| Formula | Space group | System | Theory | Remark | ω_max(Γ) [cm-1] | observed |
|---|---|---|---|---|---|---|
| Ga3Hg3S3SeTe2 | P31m, no. 157 | - | r²SCAN+D3(BJ) | without LO-TO splitting | 348 | - |
| 1T-HfS2 | P-3m1 | -4.5% uniaxial strain along [11-20] | r²SCAN+D3(BJ) | without LO-TO splitting | 350 | unstrained HfS2 (P-3m1): highest zone-centre phonon 336 cm⁻¹ (single crystal, Raman scattering) |
| AlY2Zn | Amm2, no. 38 | - | PET-OMAD-S (machine-learned potential) | without LO-TO splitting | 280 | - |
| AsAuBa2 | R-3m, no. 166 | - | r²SCAN | without LO-TO splitting | 127 | - |
| Ba2InO3Br | P4/nmm | +2% biaxial strain in the (001) plane | r²SCAN+D3(BJ) | without LO-TO splitting | 594 | - |
| AsNi6Sn | P4/mmm, no. 123 | - | PBEsol | without LO-TO splitting | 278 | - |
| Ge2LaMnPd | I-4m2, no. 119 | +2% biaxial strain in the (110) plane, other dimensions held | SevenNet-0 (machine-learned potential) | without LO-TO splitting | 166 | - |
| ThTeF2 | Pmmn | -0.8% uniaxial strain along [001] | r²SCAN | without LO-TO splitting | 386 | - |
| FeGeK2Te4 | I-42m, no. 121 | +1% uniaxial strain along [001] | r²SCAN | without LO-TO splitting | 256 | - |
| AsCsZn | C2/m, no. 12 | at 2 GPa | PBEsol | without LO-TO splitting | 276 | - |
| Br3ClHgNa2 | Cm, no. 8 | - | PBEsol | without LO-TO splitting | 250 | - |
| Mn2FeIn | P4/mmm | - | HSE06 | doubtful: this method may have relaxed the cell to another structure than the given one; without LO-TO splitting | 215 | - |
| Mn3Pt2 | P4/mmm, no. 123 | +2% uniaxial strain along [100], other dimensions held | r²SCAN | not the ground state; doubtful; without LO-TO splitting | 266 | - |
| Pt2CuAl | Pmmm | - | PBEsol | without LO-TO splitting | 300 | - |
| Ba2AgAu4Sb3 | P-4m2 | - | PET-MAD-S 1.6 (machine-learned potential) | without LO-TO splitting | 155 | - |
| Ga3Ir2Ti3 | P-62m, no. 189 | on the lattice of Ti3Co2Ga3 | r²SCAN | without LO-TO splitting | 371 | - |
| Se2Si | Ibam, no. 72 | - | HSE06 | without LO-TO splitting | 505 | Se2Si (bulk chain structure of edge-sharing tetrahedra, Ibam): highest zone-centre phonon 515 cm⁻¹ (Raman) |
| Mg2NSb | R-3m, no. 166 | on the lattice of Mg2BiN | r²SCAN | without LO-TO splitting | 450 | - |
| anti-CdI2-type OTi2 | - | +3% shear strain between [11-20] and [1-100] | HSE06 | without LO-TO splitting | 510 | - |
| NaGaH4 | Cmcm | - | r²SCAN | without LO-TO splitting | 1910 | - |
| CuMoPt | P-6m2, no. 187 | - | HSE06 | without LO-TO splitting | 261 | - |
| Mg6S2SeTe3 | Cm, no. 8 | - | r²SCAN | without LO-TO splitting | 357 | - |
| Mg2SSe3Zn2 | P3m1, no. 156 | - | r²SCAN | without LO-TO splitting | 372 | - |
| Ti3PtCo2 | P4/mmm | - | PET-OMat-S (machine-learned potential) | without LO-TO splitting | 280 | - |
| AcClS | F-43m, no. 216 | +1% biaxial strain in the (111) plane | r²SCAN+D4 | without LO-TO splitting | 223 | - |
| MgSn3O4 | Pmm2 | - | r²SCAN+rVV10 | without LO-TO splitting | 622 | - |
| Ag5Mg | F-43m, no. 216 | - | HSE06 | without LO-TO splitting | 252 | - |
| 3R-AlCuO2 | - | - | LDA | without LO-TO splitting | 777 | highest zone-centre phonon 767.2 cm⁻¹ (rhombohedral delafossite, Raman spectroscopy) |
| In3Ga5Se5S3 | P3m1 | at 4 GPa | rVV10 | without LO-TO splitting | 318 | - |
| Cu2AuIn | P4/mmm | - | MACE-MPA-0 (machine-learned potential) | without LO-TO splitting | 172 | - |
| Cu4HfZn | F-43m, no. 216 | - | PBEsol | without LO-TO splitting | 362 | - |
| Cd2ZnTe3 | P3m1 | +1% biaxial strain in the (0001) plane | Stillinger-Weber (force field) | without LO-TO splitting | 259 | - |